According to r²SCAN, the ScInO₃ (011̄2) surface (R3̄) has a surface energy of 1.3 J/m².
According to HSE, KGa₄AlSnP₆ (P3m1) has a volume of 22 Å³ per atom.
According to r²SCAN, PbGeF₆ (R3̄) has a density of 6.50 g/cm³, an energy above competing phases of -77 meV/atom and a cohesive energy of 4.18 eV/atom.
At the GGA-PBEsol level, ScPt₃B (Cmm2) shows a volume of 14 Å³ per atom.
According to PBEsol, with HSE06's band energies, NaHoS₂ (R3̄m) (carriers: electrons) has an electron mobility from full matrix elements, along the best axis of 61 cm²/(V s), an electron mobility in the basal plane, where the crystal is tetragonal, trigonal or hexagonal of 61 cm²/(V s), an electron mobility along c of 45 cm²/(V s), a weighted electron mobility, the mobility times the density-of-states mass to the power 3/2 of 81 cm²/(V s), a momentum relaxation time of electrons of 16 fs and a size of the Seebeck coefficient with 10¹⁸ electrons per cm³, by that model of 490 μV/K.
According to r2SCAN, from the optical spectrum, LiSrO (P4/nmm) has a plasma energy of the free electrons of 3.11 eV.
At the r²SCAN level, the Y₂InN (001) surface (Cmcm) shows a surface energy of 1.0 J/m².
According to Boltzmann equation in PET-MAD, on a structure that the potential relaxed and DFT didn't, AgPdAuO4 (Pmc21) (temperature: 300) has a share of the lattice thermal conductivity that is tunnelling between modes at 300 K by the Boltzmann equation in a learned potential of 1.00 %, a share of the heat-carrying phonons' scattering that is by four-phonon collisions at 300 K by the Boltzmann equation in a learned potential of 8.0 %, a free path beyond which half of the heat is carried at 300 K by the Boltzmann equation in a learned potential of 39.7 nm, a lattice thermal conductivity along a at 300 K by the Boltzmann equation in a learned potential of 33.21 W/(m K), a lattice thermal conductivity along b at 300 K by the Boltzmann equation in a learned potential of 10.21 W/(m K) and a lattice thermal conductivity along c at 300 K by the Boltzmann equation in a learned potential of 2.89 W/(m K).
At the Boltzmann equation in r2SCAN level, Sn₇Ir₃O₂₀ (Cmmm) (temperature: 300) (remark: without scattering by spins) shows a mean lattice thermal conductivity in r2SCAN at 300 K of 29.7 W/(m K), a lattice thermal conductivity in its worst direction at 300 K by the Boltzmann equation in r2SCAN of 26.82 W/(m K) and a ratio of the best direction's lattice thermal conductivity to the worst's at 300 K by the Boltzmann equation in r2SCAN of 1.31.
According to r²SCAN, ordered Ga₀.₂Al₀.₈N (Imm2) has a density of 3.88 g/cm³, an energy above competing phases of 21 meV/atom and a cohesive energy of 5.53 eV/atom.
At the r²SCAN level, YSiF (Cmcm) shows a formation energy of -2.3 eV per atom.
According to r2SCAN+U, LiCr(TeO₃)₂ (P2₁) has a shear modulus of 37 GPa and a Young's modulus of 90 GPa.
According to HSEsol, Ba₆Sn₂NI (P2₁/c) has a net magnetic moment of 0.0 μB per atom.
According to HSE, CrNb₂O₆ (P4₂/mnm) has a theoretical band gap of 0.9 eV.
According to r2SCAN+rVV10, LiHgPS4 (I-4) has a formation energy of -0.6 eV per atom.
At the r²SCAN level, Cr₂NbN₃ (P6₃/mmc) shows a density of 6.95 g/cm³, an energy above competing phases of 7 meV/atom, a cohesive energy of 5.64 eV/atom and a states at Fermi level of 0.03 per eV per atom.
At the r²SCAN level, PbRe2O8 (P-3) shows a formation energy of -1.7 eV per atom.
At the r2SCAN+rVV10 level, the Ta₅SiSb₂ (100) surface (I4/mcm) shows a work function of 4.2 eV.
At the HSE level, SrLu3AlSiO9 (P21/c) shows a theoretical band gap of 5.8 eV.
According to r2SCAN, quasi-harmonic to first order, Sc₄SnS₈ (C2/m) has a mean linear thermal expansion at 300 K by r2SCAN of 9.7 10⁻⁶/K, a mean linear thermal expansion from 300 to 1000 K by r2SCAN of 10.4 10⁻⁶/K, a mean Grüneisen parameter at 300 K by r2SCAN of 0.86 and a thermal pressure coefficient at 300 K by r2SCAN of 1.42 MPa/K.
According to r2SCAN+U, MgCoMnF₆ (P4₂nm) has a density of 3.91 g/cm³ and an energy above competing phases of 6 meV/atom.
At the r2SCAN+rVV10 level, Be5PoTe4 (I-4m2) shows a volume of 23 Å³ per atom.
According to r2SCAN with the gap of HSE06, with independent particles, ordered In₀.₅Ga₀.₅N (I4̄2d) has a film's extinction coefficient k at 248 nm of 0.52 and a film's refractive index n at 248 nm of 2.62.
According to r²SCAN, chalcopyrite LiInS₂ has a volume of 23 Å³ per atom. Measurements on LiInS2 (Pna21) find a volume of 22.43 Å³/atom (diffraction).
At the r2SCANh level, CaMo₂O₇ (P2₁) shows an electronic permittivity of 2.70, a lowest optical vibration at Γ of 38 cm⁻¹ and a highest vibration at Γ, with the longitudinal shift of 1031 cm⁻¹.
At the r²SCAN level, BaCa2LaIr (P4/mmm) shows a net magnetic moment of 0.0 μB per atom.
At the r²SCAN level, Tc5Si3 (P4/mmm) shows a density of 9.01 g/cm³, an energy above competing phases of 147 meV/atom, a cohesive energy of 5.97 eV/atom and a states at Fermi level of 0.62 per eV per atom. Experiment gives Tc5Si3 (phase not stated) a density of 8.968 g/cm³ (X-ray).
According to HSE, Ba₃Ti₃O₆(BO₃)₂ (P6̄2m) has a net magnetic moment of 0.0 μB per atom.
At the r2SCAN+rVV10 level, Cs₉In₅As₈ (Ccce) shows a theoretical band gap of 0.9 eV.
At the r2SCAN+rVV10 level, Cs₃In₅F₁₂ (P4̄m2) (treated as non-magnetic) shows a theoretical band gap of 2.9 eV.
At the r2SCAN+rVV10 level, Ga3Mo4Se10S (P321) shows a density of 5.87 g/cm³, an energy above competing phases of 22 meV/atom and a cohesive energy of 4.24 eV/atom.
According to a learned potential, harmonic, on a structure that the potential relaxed and DFT didn't, GaVO₄ (C2/m) has a lowest optical phonon at Γ (negative if imaginary) by a learned potential of 106 cm⁻¹, a highest phonon at Γ without the LO shift by a learned potential of 972 cm⁻¹, a lowest phonon among the waves that double the cell (negative if imaginary) by a learned potential of 68 cm⁻¹, a most imaginary phonon (negative, or 0 if there is none) by a learned potential of 0 cm⁻¹, a top of the phonon spectrum by a learned potential of 1061 cm⁻¹ and a mean phonon frequency by a learned potential of 411 cm⁻¹.